PBEsol run on Co4PtPd2Ni3 (space group P4mm), at 5 GPa finished: volume = 11.6 Å³/atom
rVV10 run on Ti2S3Te (space group P3m1), at 6 GPa finished: computed band gap = 0.00 eV
PBEsol run on PbHfN2 (space group P4/nmm) finished: mean electron effective mass = 0.19 m_e
r2SCAN+rVV10 run on Ba2PbZr3O9 (space group C2), +2.4% biaxial strain in the (100) plane finished: computed band gap = 3.80 eV
LDA run on CrCo3 (space group Pmmn) finished: net magnetic moment = 0.23 μB/atom
PBEsol run on Co (space group Fm-3m) finished: elastic constant C12 = 199.0 GPa, elastic constant C44 = 165.5 GPa, largest spin moment on one atom = 1.618 μB, Poisson's ratio (Hill average) = 0.296, longitudinal speed of sound in a polycrystal = 6.495 km/s, transverse speed of sound in a polycrystal = 3.498 km/s; vs lab value: C12 = 160 GPa (298 K), C44 = 92 GPa (298 K), Poisson's ratio = 0.337 (β (fcc), 298 K); Co (P63/mmc): longitudinal speed of sound = 5.732 km/s, transverse speed of sound = 3.1 km/s (293 K); Co (cubic close-packed (fcc), nanocrystalline, Fm-3m): ordered moment = 1.8 μB (film, 21.6 nm, for Co, 300 K, SQUID magnetometry)
PBEsol run on C14 ZrMn2 (space group P63/mmc), spins ferromagnetic finished: lattice constant a = 4.859 Å, lattice constant c = 8.096 Å, density = 8.070 g/cm³, mean distance to the nearest neighbour = 2.556 Å; vs lab value: ZrMn2 (hexagonal, P63/mmc): a = 5.029, c = 8.223 Å (X-ray diffraction)
LDA run on CoPt2Ni5 (space group I4/mmm), +1.5% uniaxial strain along [001], other dimensions held finished: density of states within about 0.2 eV of the Fermi level = 1.467 states/eV per atom, spin polarisation near the Fermi level = -64.36 %, largest spin moment on one atom = 1.823 μB
PBEsol run on Fe2CoPt3 (space group Cmmm) finished: volume = 13.3 Å³/atom
r2SCAN run on MnPd3 (space group P63/mmc) finished: lattice constant a = 5.541 Å, lattice constant c = 4.492 Å, density = 10.40 g/cm³, mean distance to the nearest neighbour = 2.753 Å
MACE-MPA-0 (machine-learned potential) run on Hf2Pt3Mn3 (space group Pmmm) finished: formation energy = -0.64 eV/atom
HSE06 run on MnGe4Se5 (space group Immm) finished: computed band gap = 0.45 eV
r2SCAN run on MoIrCo5Al (space group Amm2), -0.5% biaxial strain in the (100) plane finished: volume = 11.5 Å³/atom
DD-r2SCANH run on C34H42N6NiS4 (space group P-1) finished: computed smallest direct gap = 2.364 eV
PBEsol run on Hf2ZrSiS8 (space group P-42m) finished: mean electron effective mass = 0.27 m_e
LDA run on GeC (space group P63/mmc), -2.4% uniaxial strain along [0001] finished: volume = 15.1 Å³/atom